Formula & Symmetry & Case & Theory & Remark & Result & lab value \\
\hline
orthorhombic vanadium trifluoride oxide & No. 30 & - & PBE+D3(BJ) & - & unit-cell parameter a 4.879 Å; unit-cell parameter b 4.924 Å; unit cell dimension c 11.49 Å; density ρ 2.982 g/cm3; average nearest-neighbor distance 1.777 Å; distance from fluorine to the closest atom in its first coordination shell 1.721 Å & VOF3 (phase not stated): density 2.459 g/cm³ (293 K, pycnometry) \\
Al2PSb & R-3m & - & PBEsol & - & density of states within about 0.2 eV of the Fermi energy 0.372 states/eV per atom; mean magnitude of the group velocity on the Fermi surface 8.741 10⁵ m/s & - \\
trigonal Bi$_3$Te$_2$Se & No. 156 & - & PBEsol+D3 & doubtful: it includes the strain energy of another functional's geometry & enthalpy of formation -0.22 eV/atom & - \\
orthorhombic InGa$_2$P$_2$As & No. 44 & +2.4% uniaxial strain along [100] & MACE-MPA-0 (machine-learned potential) & - & E$_{strain}$ 3.713 meV/atom; uniaxial stress σ (positive in tension) 2.068 GPa & - \\
TiPtS3Se & - & sheet, on the lattice of SnPtS3Se & PBE & - & computed direct band gap 0.825 eV & - \\
ScLaBiFeO6 & R3 & +0.75% uniaxial strain along [0001] & PBEsol & not the ground state & magnetic moment per atom 0.50 μB per atom & - \\
ordered Zr$_{0.5}$Ti$_{0.5}$SbBr & - & 2D slab & PBEsol & doubtful & density of states within about 0.2 eV of the Fermi energy 0.649 states/eV per atom & - \\
rhombohedral cobalt orthotellurate & No. 146 & - & r²SCAN & not the ground state & magnetic moment per atom 0.90 μB per atom & - \\
orthorhombic lithium palladium oxide (Li$_2$PdO$_2$) & No. 71 & - & PET-OMat-S (machine-learned potential) & - & volume per atom 10.6 Å^3/atom & volume 10.41 Å³/atom (diffraction) \\
Li2GeO3 & Cmc21 & -0.8% biaxial strain in the (001) plane & PBEsol & - & E$_{strain}$ 0.618 meV/atom; direction-averaged in-plane stress σ$_{ip}$ (positive for tension) -1.091 GPa & - \\
orthorhombic ordered AlP$_{0.25}$As$_{0.75}$ & No. 38 & - & r²SCAN & - & enthalpy of formation -0.66 eV/atom & - \\
Si2GeSn & P3m1 & +1.5% uniaxial strain along [11-20] & PBE & - & density of states within about 0.2 eV of the Fermi energy 0.051 states/eV per atom & - \\
hexagonal Ti$_6$AlSiC$_4$ & No. 187 & - & PBE & - & enthalpy of formation -0.85 eV/atom & - \\
hexagonal Ni$_2$In & No. 194 & - & PBE & doubtful: the average over energy may be far from the value at the Fermi level itself, and can even change the other way & density of states within about 0.2 eV of the Fermi energy 0.620 states/eV per atom & - \\
trigonal CrMoCN & No. 156 & +1% biaxial strain in the (0001) plane & PBEsol & - & volume per atom 11.0 Å^3/atom & - \\
zinc-blende GaN & F-43m & at 4 GPa & HSE06@PBE & - & computed VBM–CBM gap 3.18 eV & GaN (zincblende, F-43m) at ambient pressure: band gap 3.24 eV (300 K, direct) \\